Computed values

Task: estimate the rev-vdW-DF2 result for SnGeO2 (Aem2).
Answer: hole effective mass mh* harmonically averaged over directions 1.087 m0

Q: What does CHGNet 0.3.0 (machine-learned potential) give for trigonal Si2CGe (P3m1) (ε_[1-100] = +1.5%, uniaxial)?
A: The volume per atom is 15 Å³/atom.

Q: What does SevenNet-l3i5 (machine-learned potential) give for hexagonal Ru4SiGe (P-6m2)?
A: The formation energy per atom is -0.2 eV/atom.

Q: What does PBE+D3(BJ) give for InGa3Se3S (P3m1) (-0.8% biaxial strain in the (0001) plane)?
A: The total energy per atom referenced to zero strain is 1.224 meV atom⁻¹ and the mean in-plane stress (negative in compression) is -0.834 GPa.

In the lab, WSe2 (P63/mmc) shows a volume of 20.26 Å³/atom (diffraction).
Q: What does PBE+D3(BJ) give for 2H-tungsten diselenide (P63/mmc)?
A: The volume per atom is 20 Å³/atom.

Q: What does PW91 give for orthorhombic Ti2CN (Pmm2) (+2.4% (100) biaxial strain)?
A: The DOS near EF (about ±0.2 eV) is 0.746 states/eV per atom and the mean Fermi speed is 2.173 10⁵ m/s.

Q: What does PBE give for orthorhombic TaZrSi2 (Pmmm)?
A: The DOS near EF (about ±0.2 eV) is 0.499 states/eV per atom and the mean Fermi speed is 5.797 10⁵ m/s.

Task: estimate the PBEsol result for rhombohedral Ge3Si3N8 (R-3m).
Answer: CBM effective mass 0.36 m0

Q: What does r²SCAN give for Mg2CdZnTe4 (Pm)?
A: The formation energy per atom is -0.8 eV/atom.

Q: What does PET-OMat-S (machine-learned potential) give for Pb4CdSe5 (I4/mmm)?
A: The volume per atom is 29 Å³/atom.

Task: estimate the r²SCAN+rVV10 result for trigonal Ti2SnCGe2 (P3m1) (remark: doubtful: it includes the strain energy of another functional's geometry).
Answer: formation energy per atom 0.2 eV/atom

As measured, unstrained NiWO4 (monoclinic wolframite, P2/c) has a highest zone-centre phonon of 892 cm⁻¹ (single crystal, 300 K, polarized Raman scattering).
Task: estimate the r²SCAN result for wolframite nickel tungstate (ε_[100] = +3%, uniaxial) (remark: not the ground state; without LO-TO splitting).
Answer: highest-frequency Γ mode without LO–TO splitting 865 cm⁻¹

Task: estimate the PBEsol result for trigonal ZnCdSe2 (P3m1).
Answer: Voigt–Reuss–Hill shear modulus 19.64 GPa, polycrystalline Young's modulus (Hill) 52.80 GPa, C11 79.30 GPa, C12 42.51 GPa and C13 39.50 GPa

Task: estimate the PET-OMat-S+D3(BJ) (machine-learned potential) result for trigonal Ga4Se3S (P3m1) (+2% (0001) biaxial strain).
Answer: total energy per atom referenced to zero strain 6.590 meV atom⁻¹ and mean in-plane stress (negative in compression) 2.148 GPa

Measurements on unstrained GaAs0.6P0.4 (alloy, F-43m) find a band gap of 1.91 eV (300 K).
Task: estimate the HSE06@PBE result for orthorhombic Ga5P2As3 (Imm2) (ε_[010] = -1%, uniaxial).
Answer: calculated E_gap 1.8 eV

Task: estimate the MACE-MPA-0 (machine-learned potential) result for tetragonal SnHgK2Br6 (P4/mmm) (remark: without LO-TO splitting).
Answer: highest-frequency Γ mode without LO–TO splitting 132 cm⁻¹

Q: What does PBE give for hexagonal Co9Fe3Tb2P7 (P-6)?
A: The lattice parameter a is 9.014 angstrom and the unit-cell parameter c is 3.579 angstrom.

Q: What does PBE give for orthorhombic WNbO4 (Cmmm)?
A: The DOS near EF (about ±0.2 eV) is 0.482 states/eV per atom.

Q: What does MACE-MPA-0 (machine-learned potential) give for monoclinic AlGa2In3P6 (Cm)?
A: The incompressibility is 77 GPa.

Task: estimate the PET-MAD-S 1.6+D3(BJ) (machine-learned potential) result for InGa2AlP4 (Cm) (+4.5% shear strain between [010] and [001]).
Answer: total energy per atom referenced to zero strain 5.911 meV atom⁻¹ and shear stress τ 1.974 GPa

Task: estimate the PBEsol result for rhombohedral AlGa2ScO6 (R3).
Answer: volume per atom 10 Å³/atom

Q: What does revPBE give for a 2D sheet of NbOSe?
A: The calculated E_gap is 0.0 eV.

Task: estimate the MACE-MPA-0 (machine-learned potential) result for Fe5Co4Mn (P4/mmm).
Answer: volume per atom 12 Å³/atom

Q: What does PBE give for LaAl2P (P6222)?
A: The formation energy per atom is -0.4 eV/atom.

Task: estimate the PBE+D3 result for tetragonal GaIn3P2As2 (P-4m2).
Answer: volume per atom 26 Å³/atom

Q: What does PET-OMat-S (machine-learned potential) give for AsAlN2 (P3m1)?
A: The volume per atom is 15 Å³/atom.

When unstrained SiO2 (P3121) is measured, the volume is 12.58 Å³/atom (diffraction).
Q: What does PBEsol give for orthorhombic silica (SiO2) (Ima2) (+0.5% (001) biaxial strain)?
A: The volume per atom is 18 Å³/atom.

Task: estimate the PBE+D4 result for rhombohedral bromide of Millon's base (Hg2NBr) (R3m).
Answer: volume per atom 24 Å³/atom

Task: estimate the LDA result for Si3GeSn2 (Cm).
Answer: volume per atom 24 Å³/atom

Q: What does PBE+D3(BJ) give for InGaTe2 (R3m)?
A: The crystal density is 5.655 g/cm3, the mean nearest-neighbour (NN) spacing is 2.697 angstrom, the lattice parameter a is 4.196 angstrom, the unit-cell parameter c is 25.40 angstrom and the average Te-site bond length (3 nearest neighbors) is 2.775 angstrom.

Task: estimate the PBE result for scheelite SrWO4 (I41/a) (at 6 GPa).
Answer: wavenumber of the lowest-lying optical phonon at the Brillouin zone centre (negative if imaginary) 71.23 cm⁻¹

Q: What does PBEsol give for monoclinic Al2GaP3 (Cm) (remark: doubtful: it includes the strain energy of another functional's geometry)?
A: The energy relative to the Imm2 ordering is -0.263 meV atom⁻¹.